DFT results

HSE06 predicts that a slab model of the (11$\bar{2}$0) surface of PdAuSnSb (palladium gold tin antimonide) (~8 Å thick) has a vacuum work function of 4.69 eV.
r2SCAN gives Cd substituting for Ta (3-fold site) in Ba5Ta4O15 (space group P-3m1) (1 in 4) a M$_{tot}$ per cell of 3 μ_B and a maximum local spin moment of 0.952 μ_B.
In the lab, undoped Ag1 C1 N1 O1 (Cmcm) shows an optical gap of 4.0 eV (optical). HSE06 predicts that a substitutional scandium impurity at the silver site in Ag1 C1 N1 O1 (space group Cmcm) (doped with 8.33% scandium) has a calculated largest gap near E$_{F}$ of 2.452 eV and a calculated electronic gap between occupied and empty levels of 0.000 eV.
r2SCAN+rVV10+SOC gives SrAgSi (strontium silver silicide) (space group P6$_{3}$/mmc) a density of states within about 0.4 eV of the Fermi energy of 0.689 states/eV per atom.
HISS predicts that a substitutional antimony impurity at the platinum site (next to 6 S) in a sheet of Pt3 S5 Se1 (1 out of 9) has a calculated largest gap near E$_{F}$ of 2.034 eV, a calculated electronic gap between occupied and empty levels of 0.715 eV, a M$_{tot}$ per cell of 1 μ_B and a maximum local spin moment of 0.122 μ_B.
HSE06 gives a substitutional gallium impurity at the gold site in Au$_{2}$In$_{3}$Sb (gold indium antimonide) (space group P$\bar{4}$m2) (1 out of 8) a density of states within about 0.4 eV of the Fermi energy of 0.325 states/eV per atom.
HSE06 gives a slab model of the (110) surface of intermetallic YAuAgIn (~10 Å thick, outermost Ag replaced by Cd) a vacuum work function of 3.95 eV.
r2SCAN+SOC predicts that YIr2GaSi (space group P4/nmm) has a density of states within about 0.4 eV of the Fermi energy of 0.482 states/eV per atom.
HISS predicts that a (100)-oriented surface of LaIr$_{2}$GaGe (lanthanum iridium gallium germanide) (space group P4/nmm) (film 10.5 angstroms in thickness) (remark: doubtful: it includes the strain energy of another functional's geometry) has a specific surface energy of 1.52 J/m².
r2SCAN gives a substitutional cadmium impurity at the lithium site (site 2 of 2) in Li$_{2}$CaPbCl$_{6}$ (lithium calcium lead chloride) (space group R3) (1 out of 8) a lattice parameter a of 6.888 Å, a length of lattice vector c of 18.11 Å, a mean distance between the dopant and its 6 nearest neighbours of 2.838 Å and a relative change in mean atomic volume of 2.783 %.
HSE06 gives a slab model of the (110) surface of intermetallic BaGa$_{2}$Al$_{4}$ (~9 Å thick, indexed on the ordered crystal's axes) a vacuum work function of 3.93 eV.
HSE06 predicts that a neutral Se vacancy in Pb4S3Se (space group Fmm2) (32-atom cell, from the pure elements) (remark: doubtful: it includes the strain energy of another functional's geometry) has an energy of formation of 2.36 eV.